First-principles data

[r2SCAN+D4] β-PdH: bulk modulus B0 = 202 GPa; vs experimental value: bulk modulus 130 GPa (298 K, DAC XRD compression)
[vdW-DF-cx] AlO(OH) in Pmn21: bulk modulus B0 = 172 GPa; vs experimental value: bulk modulus 152 GPa (powder, static compression)
[MS2] C54 TiSi2: bulk modulus B0 = 151 GPa; vs experimental value: bulk modulus 148.9 GPa (single crystal, Hill average of Nakamura's measured elastic constants)
[MS2] gillespite (BaFeSi4O10): bulk modulus B0 = 87 GPa; vs experimental value: bulk modulus 62 GPa (gillespite I (tetragonal), single crystal, isothermal, static compression)